Simulation summary

Crystal & Symmetry & System & experimental value & Functional & Result \\
\hline
Mn3Ni2Al & Cmmm, no. 65 & - & - & r2SCAN & largest atomic moment 3.76 μB; magnetisation 1.93 T; size of the spin polarisation at Fermi level 7 %; lead of parallel spins over the best other order 39 meV per magnetic atom \\
BaMgTaN3 & Imm2, no. 44 & - & - & HSE06 & calculated band gap 1.93 eV \\
MoO3 & P21/c & - & MoO3 (Pnma): band gap 2.8 eV (powder, diffuse reflectance) & HSE06 & calculated band gap 3.22 eV \\
ScTi3N5 & Cm, no. 8 & - & - & r2SCAN & density 4.18 g/cm³; cohesive energy 6.40 eV/atom \\
LiAcS2 & R-3m, no. 166 & - & - & r2SCAN+rVV10 & volume 24.7 Å³/atom \\
Cs2PtP2 & C2/m, no. 12 & - & - & HSE06 & calculated band gap 0.00 eV \\
Cs2HgMnCl6 & P4/mmm, no. 123 & - & - & r2SCAN & largest atomic moment 4.37 μB; magnetisation 0.00 T; lead of parallel spins over the best other order -46 meV per magnetic atom \\
Ca3VN3 & Cmcm, no. 63 & - & - & HSE06 & calculated least direct gap 1.90 eV \\
RbCrCl2 & P4/mmm & - & - & r2SCAN & density 2.62 g/cm³; energy above competing phases 317 meV/atom; cohesive energy 3.08 eV/atom \\
vacancy-ordered double perovskite cesium platinum iodide & - & gap: HSE06, wavelength: 589, thickness: 500 & - & an independent-particle absorption spectrum with spin-orbit coupling (PBE, with HSE06's shift) & calculated height of the onset of absorption above the band gap with spin-orbit coupling 0.32 eV; spread of the onset of absorption between polarisations with spin-orbit coupling 0.00 eV; absorption coefficient at 589 nm with spin-orbit coupling 21.00 per μm; limiting solar efficiency of a film 500 nm thick with spin-orbit coupling 23.6 %; refractive index at 589 nm with spin-orbit coupling 3.19; birefringence at 589 nm with spin-orbit coupling 0.000 \\
NaAuS2 & Pmmm, no. 47 & - & - & HSE06 & volume 23.3 Å³/atom \\
Th2CoNi & Amm2 & - & - & r2SCAN & net magnetic moment 0.00 μB/atom \\